Computed values

Q: What does r2SCAN+D3(BJ) give for HfSeH2 (#166) (ε_biax = -2% in the (0001) plane)?
A: The atomic volume is 12.3 Å^3/atom.

Q: What does PET-OMat-S (machine-learned potential) give for MoCu3 (Pmmm)?
A: The atomic volume is 12.9 Å^3/atom.

Q: What does rigid-ion Morse (force field) give for ilmenite-type magnesium metagermanate (ε_biax = +1.5% in the (10-10) plane)?
A: The atomic volume is 10.1 Å^3/atom.
Experimentally, unstrained MgGeO3 (R-3) has a volume of 9.67 Å³/atom (diffraction).

Task: estimate the HSEsol result for PdCr4 (#69).
Answer: atomic volume 11.7 Å^3/atom

Q: What does SOGGA give for Al4NP2Sb (#115)?
A: The atomic volume is 18.8 Å^3/atom.

Task: estimate the DFT (PBEsol) result for PdBaO3 (#186) (under uniaxial strain of -1.2% in the [11-20] direction).
Answer: atomic volume 14.7 Å^3/atom

Q: What does r2SCAN meta-GGA give for AgCuSc2Se4 (#8)?
A: The atomic volume is 22.3 Å^3/atom.

Q: What does DFT-LDA give for ordered Mg0.4Cd0.4Hg0.2Te (#160) (at 3 GPa)?
A: The atomic volume is 31.0 Å^3/atom.

Task: estimate the DFT-LDA result for In3GaAsBi3 (#160).
Answer: atomic volume 32.8 Å^3/atom

Q: What does HSE06 hybrid DFT give for BiSb7 (#160)?
A: The atomic volume is 31.9 Å^3/atom.

Task: estimate the HSE06 hybrid DFT result for Hg3PbSe2Te2 (#8).
Answer: atomic volume 33.0 Å^3/atom

Q: What does DFT (PBEsol) give for TiNa2TeO6 (#146) (ε_biax = -0.8% in the (0001) plane)?
A: The atomic volume is 12.3 Å^3/atom.

Q: What does WC give for PtRuO4 (#65) (at 6 GPa)?
A: The atomic volume is 10.4 Å^3/atom.

Q: What does r2SCAN meta-GGA give for IrZrLiSi (#216)?
A: The atomic volume is 14.8 Å^3/atom.

Q: What does PET-MAD-S 1.6 (machine-learned potential) give for ZnHg2Be2S5 (#119) (under uniaxial strain of -1.2% in the [110] direction)?
A: The atomic volume is 19.5 Å^3/atom.

Q: What does HSE06+D3(BJ) give for ordered Hf0.5Zr0.5S1.5Te0.5 (#156)?
A: The atomic volume is 22.9 Å^3/atom.

Task: estimate the r2SCAN meta-GGA result for WNbGe2Si2 (#12).
Answer: atomic volume 14.8 Å^3/atom

Q: What does PET-OMAD-S (machine-learned potential) give for PtPd (Pmmn)?
A: The atomic volume is 14.7 Å^3/atom.

Task: estimate the DFT (PBEsol) result for RbVCl6 (F-43m).
Answer: atomic volume 28.9 Å^3/atom

Task: estimate the DFT (PBEsol) result for Rh3Ru (#65).
Answer: atomic volume 13.5 Å^3/atom

Task: estimate the EAM (force field) result for AlAgZr2 (#123).
Answer: atomic volume 20.6 Å^3/atom

Task: estimate the rVV10 result for ordered GdInSe2.5S0.5 (#8).
Answer: atomic volume 29.3 Å^3/atom

Q: What does DFT (PBEsol) give for LiZnN (F-43m) (-1% uniaxial strain along [111])?
A: The atomic volume is 9.5 Å^3/atom.
Measurements on unstrained LiZnN (F-43m) find a volume of 9.67 Å³/atom (diffraction).

Q: What does DFT (PBEsol) give for ordered BaS0.5Se0.5 (#123)?
A: The atomic volume is 33.6 Å^3/atom.